Formula; Symmetry; System; Theory; Remark; Result; measured
B33 ZrNi; -; -; r2SCAN-L; -; enthalpy of formation -0.46 eV per atom; formation enthalpy = -101 kJ/mol (give or take 0.016, by direct synthesis calorimetry)
antifluorite diberyllium boride; -; -; RPBE; -; "G (polycrystalline average) 110 GPa; E_iso 263 GPa; Poisson coefficient ν in the isotropic approximation 0.191; c11 255 GPa; c12 84.8 GPa; c13 84.8 GPa"; shear modulus = 130 GPa (ceramic, contains BeO and BeB2 impurities, some porosity)
olivine cobalt orthosilicate; -; -; PBEsol; -; "c33 292 GPa; c44 66.5 GPa; c66 42.9 GPa"; -
wurtzite cadmium sulfide; P63mc, #186; -; rev-vdW-DF2; -; mean atomic volume 25.4 Å3/atom; volume = 25.12 Å³/atom (diffraction)
double perovskite cesium sodium iron chloride; -; -; r2SCAN+D3; the highest polar mode's; Γ-point TO mode frequency 252 cm-1; -
Na7Co2O6; C2/c, #15; -; LDA; -; mean atomic volume 13.2 Å3/atom; volume = 14.47 Å³/atom (diffraction)
calcite calcium carbonate; -; -; r2SCAN+D3; -; bulk modulus K 86 GPa; bulk modulus = 67 GPa (powder, synchrotron X-ray diffraction to 1.75 GPa)
potassium red bronze (KMo3O9); -; -; HSE06+D3; -; calculated direct band gap 1.14 eV; -
iridium diselenide; Pnma, #62; -; r2SCAN0; -; enthalpy of formation -0.57 eV per atom; -
trigonal cesium nitrate; -; -; B3LYP; -; mean atomic volume 19.2 Å3/atom; volume = 17.70 Å³/atom (diffraction)
BeAl2O4; Pnma; on the r2SCAN structure; an optimally tuned hybrid; -; calculated band gap 10.15 eV; band gap = 9.0 eV (approximate value)
Tl6SI4; P4/mnc; -; r2SCAN; -; mean atomic volume 38.8 Å3/atom; volume = 36.69 Å³/atom (293 K, diffraction)